Calculated properties

compound	symmetry	theory	result	experimental value
As2 Co2 Eu1	#139	PBE	magnetization M 1.7 μ_B/atom	saturation moment per atom = 1.406 μB (ThCr2Si2-type tetragonal, 2 K, high-field magnetisation)
S3 Y2	#62	HSE06	computed VBM–CBM gap 1.4 eV	S3 Y2 (monoclinic, P21/m): band gap = 2.58 eV
As4 Ru3 Te2	#58	r2SCAN+rVV10	computed smallest direct band-gap energy Eg,dir 0.88 eV	-
Er1 Si3 W1	#194	r2SCAN	enthalpy of formation -0.4 eV per atom	-
RaAlSiH	P3m1	r2SCANh	magnetization M 0.0 μ_B/atom	-
ThI2Br2	I-4	r2SCAN+rVV10	ρ_calc 6.01 g/cm^3; energy above the convex hull of competing phases 26 meV/atom; cohesive energy of the solid 4.11 eV per atom	-
Fe3 Si4 Zr2	#64	r2SCAN	maximum on-site magnetic moment 1.97 μ_B; saturation magnetization 0.20 T; abs((N_↑ − N_↓)/(N_↑ + N_↓)) at EF 12 %; FM stabilisation energy against the most favourable competing order -5 meV per magnetic atom	-
Cs2 Ge4 Mg1	#70	r2SCAN	atomic volume 39 Å3/atom	-